First-principles data

intermetallic Zr2ZnIn3 (Cmmm, orthorhombic) by r2SCAN+rVV10 → total magnetic moment per atom 0.00 Bohr magnetons per atom
CuAlCl4 (cuprous aluminum tetrachloride) (P-42c, tetragonal) by DFT-HSE06 → calculated direct gap Eg^dir 4.70 eV [measured: optical gap = 4.39 eV (powder, diffuse reflectance)]
cadmium niobium oxide Cd3Nb6O11 (P-3m1, trigonal) by DFT-HSE06 → calculated direct gap Eg^dir 1.55 eV
ScGeTe4 (Cmc2_1, orthorhombic) by r2SCAN+D4 → density ρ 5.78 g/cm³, energy relative to the most stable decomposition products 55 meV/atom, N(EF) 0.29 per eV per atom
Sr2Zr7O16 (R-3) by DFT-HSE06 → ε∞ 4.19, lowest zone-center optical phonon frequency 107 cm⁻¹, frequency of the highest optical mode at the Γ point (LO–TO splitting included) 786 cm⁻¹
magnesium mercury zinc sulfide Mg2HgZnS4 (I-42m, tetragonal) by the Wannier-Mott model (on r2SCAN's masses and permittivity) (remark: by the Wannier-Mott model) → calculated binding energy of the exciton associated with the optical gap 0.08 eV
zirconium thallium oxide Zr3TlO (Cmcm, orthorhombic) by DFT-r2SCAN → formation energy -1.23 eV atom⁻¹
intermetallic Mg4NiIn (P4/mmm, tetragonal), (103) slab, treated as non-magnetic by DFT-r2SCAN → surface energy γ 0.74 J/m^2